Formula, Space group, Case, Functional, Remark, Result, measured
wurtzite InP, P63mc, -, PBE, -, B0 61 GPa, "InP (zincblende, F-43m): bulk modulus 71.1 GPa (single crystal, 300 K, from measured elastic constants, ultrasonic wave velocities)"
Cd3SSeTe, Cc, -, PBE, -, effective mass of electrons 0.07 m_0, -
ZnGeN₂, R3̄m, under biaxial strain of +1% in the (101̄0) plane, PBEsol, without LO-TO splitting, highest Γ-point phonon frequency 615 1/cm, "unstrained ZnGeN2 (Pna21): highest zone-centre phonon 785.9 cm⁻¹ (single crystal, polarized micro-Raman)"
KRuO4, I41/a, -, PBE, -, volume per atom 17.9 Å³ per atom, volume 17.03 Å³/atom (diffraction)
KLaTi₂O₆, Amm2, -, PBEsol, -, length of lattice vector a 7.797 angstrom; length of lattice vector b 5.494 angstrom; cell parameter along the c axis 5.495 angstrom; ρ_calc 5.216 g/cm³; mean nearest-neighbor separation 2.076 angstrom, -
CsPbBr₃, I4/mcm, -, LDA, doubtful: it includes the strain energy of another functional's geometry, E_form -1.51 eV atom⁻¹, -
AlVO4, P63mc, -, PBE, -, calculated Eg 3.32 eV, -
WTa₃, P4/mmm, -, PET-OMat-S (machine-learned potential), -, polycrystalline shear modulus in the Voigt-Reuss-Hill approximation 40.29 GPa; Young's modulus (Voigt–Reuss–Hill average) 113.5 GPa; c11 259.6 GPa; c12 184.8 GPa; c13 176.0 GPa; c33 267.6 GPa, -
SnF₂, P4₂/mnm, -, PBE, -, relative energy vs. the P41212 polymorph 95.07 meV/atom, -
TaW2Mo2C5, P3m1, +1.5% shear strain between [1-100] and [0001], r2SCAN, -, N(E) within ~0.2 eV of EF 0.267 states/eV per atom, -
InGaSb₂, P3m1, -1.2% strain applied along the [112̄0] axis, PBEsol, -, length of lattice vector a 4.445 angstrom; cell parameter along the c axis 7.351 angstrom; ρ_calc 5.698 g/cm³; mean nearest-neighbor separation 2.689 angstrom; distance from gallium to the closest atom in its first coordination shell 2.654 angstrom; distance from Ga to its farthest first-shell neighbor 2.697 angstrom, -
defect chalcopyrite HgGa₂Se₄, -, under biaxial strain of +2% in the (001) plane, PBEsol, -, effective mass of electrons 0.10 m_0, -